Computed values

| crystal | space group | measured | theory | E_form [eV/atom] |
|---|---|---|---|---|
| RaCaBi | I4/mmm | - | r2SCAN+rVV10 | -0.96 |
| CaAgSb | P6̄2m | - | DFT (r2SCAN) | -0.81 |
| K₃WO₃(PO₄) | P3m1 | - | DFT (r2SCAN) | -2.35 |
| TlScO₂ | Pmmn | - | DFT (r2SCAN) | -2.59 |
| Ba₃Ir(CN)₃ | P6₃/m | - | DFT (r2SCAN) | -0.78 |
| AgInTeS | I2₁2₁2₁ | - | r2SCAN+rVV10 | -0.41 |
| Ti₃N₂H₂ | R3̄m | - | DFT (r2SCAN) | -1.37 |
| KMgH₃ | Pm3̄m | - | hybrid DFT (HSE06) | -0.30 |
| In₃AsTe₃ | Pmm2 | - | hybrid DFT (HSE06) | -0.40 |
| CaZrF₆ | R3̄ | - | r2SCAN+rVV10 | -4.12 |
| CsBrF | P4/mmm | - | optB86b-vdW | -1.74 |
| AcGeBi | Cmcm | - | r2SCAN+rVV10 | -0.81 |
| CuInGe₂P₄ | I4̄ | - | hybrid DFT (HSE06) | -0.19 |
| YPt₅ | P6/mmm | - | DFT (r2SCAN) | -0.73 |
| Ca₂ZnBr₆ | Cm | - | r2SCAN+rVV10 | -1.81 |
| PdIn | Pm-3m | formation enthalpy = -0.6364 eV/atom (powder, 320 K, liquid-tin solution calorimetry) | DFT (PBEsol) | -0.53 |